Formula & Symmetry & Case & Method & V/N [Å3/atom] & observed \\
\hline
TaZr5C2N4 & P-6m2, hexagonal & - & OFR2 & 12 & - \\
BeLi2SnS4 & I-4 & - & PBEsol & 19 & - \\
α-quartz germanium dioxide & - & - & SevenNet-0 (machine-learned potential) & 14 & volume 13.53 Å³/atom (diffraction) \\
AlGaN2 & P3m1, trigonal & - & r2SCAN & 11 & - \\
GeSi5C2 & P3m1, trigonal & - & LDA & 14 & - \\
SnPbSeS & Pmm2, orthorhombic & +1% biaxial strain in the (100) plane & r2SCAN+rVV10+SOC & 27 & - \\
In2NiPd & Fm-3m, cubic & - & PBEsol & 16 & - \\
InRu2W & P4/mmm, tetragonal & - & PET-OMat-S (machine-learned potential) & 16 & - \\
InGaAsSb & P3m1, trigonal & - & r2SCAN+D4 & 28 & - \\
Mg3BN3 & P4/mmm & - & PBEsol & 11 & Mg3BN3 (P63/mmc): volume 12.46 Å³/atom (diffraction) \\
CrCu2S4 & P-42m, tetragonal & +2% biaxial strain in the (001) plane & r2SCAN+rVV10 & 20 & - \\
Zn2Cd2SSe3 & P3m1, trigonal & - & r2SCAN+D3(BJ) & 24 & - \\
selenium dioxide & Ama2, orthorhombic & - & PBEsol & 15 & SeO2 (P42/mbc): volume 14.65 Å³/atom (173 K, diffraction) \\
GaIr & P6_3/mmc, hexagonal & - & MACE-MPA-0 (machine-learned potential) & 16 & GaIr (Pm-3m): volume 13.55 Å³/atom (diffraction) \\
4H-ZnS & P63mc & +1.6% uniaxial strain along [0001] & PBEsol & 19 & unstrained ZnS (4-layer polytype, P63mc): volume 19.81 Å³/atom (diffraction) \\
Pb2CdS2Se & Cm & +3% biaxial strain in the (001) plane & mBEEF & 29 & - \\